Computed values

Compound	Symmetry	Case	Method	Result	measured
Be3MgSeTe3	R3m, No. 160	-0.8% uniaxial strain along [0001]	PBEsol	calculated smallest direct gap 1.534 eV	-
Mg3Y	Pm-3m, No. 221	-	LDA	electronic density of states near the Fermi level (within about 0.2 eV) 0.906 states/eV per atom; ⟨v_F⟩ 4.268 10⁵ m/s; orientationally averaged unscreened plasma frequency 4.772 eV; ρ_0λ averaged over transport directions 10.88 10⁻¹⁶ Ω m²	-
KInS2	R3m, No. 160	-	MGGAC	CBM effective mass 0.59 m_0	-
MoVS2Se2	P3m1	at 1 GPa	optB86b-vdW	volume per atom 18.4 Å³/atom	-
MoRhAl	Imm2, No. 44	on the lattice of MoRhCu	HSE06	calculated bandgap 0.00 eV	-
GaAs	P42/mnm	+2.4% biaxial strain in the (001) plane	GFN1-xTB (tight binding)	volume per atom 26.2 Å³/atom	unstrained GaAs (F-43m): volume 22.59 Å³/atom (diffraction)
K4HgSb2	R-3m	-	PET-OMAD-S+D3(BJ) (machine-learned potential)	formation energy -0.41 eV per atom	-
Cd3Sc3Bi3SeS2	Cm, No. 8	-	LDA	volume per atom 30.0 Å³/atom	-
gamma-Sr2GeSe4	-	-0.75% biaxial strain in the (001) plane	LDA	calculated smallest direct gap 1.659 eV	unstrained Sr2GeSe4 (Ama2): band gap 2.0 eV (optical)
Mg2Sc2Cu	I4/mmm, No. 139	-	HSE06	volume per atom 20.9 Å³/atom	-
Hf3TiO8	C2/m	on the lattice of Hf3ZrO8	r²SCAN	calculated bandgap 2.76 eV	-
Hf2O	P-3m1	-	PBEsol	bulk resistivity at room temperature 20.0 μΩ cm	-